V6Mo5Ir (Immm) was studied in r²SCAN, where its computed bandgap energy equals 0.00 eV.
Within HSE06 with spin-orbit coupling, the thallium nickel sulfide TlNiS (P21/c, #14) is found to have a computed bandgap energy of 0.47 eV.
Si28C3As (I-43m, #217) was studied in B3LYP, where its computed bandgap energy equals 0.00 eV.
In experiments on BaHgSe2 (Pmc21), the band gap is 1.56 eV (optical diffuse reflectance spectroscopy). the barium mercury selenide BaHgSe2 (Pmc21, #26) was studied in G0W0 with spin-orbit coupling, where its computed bandgap energy equals 1.79 eV.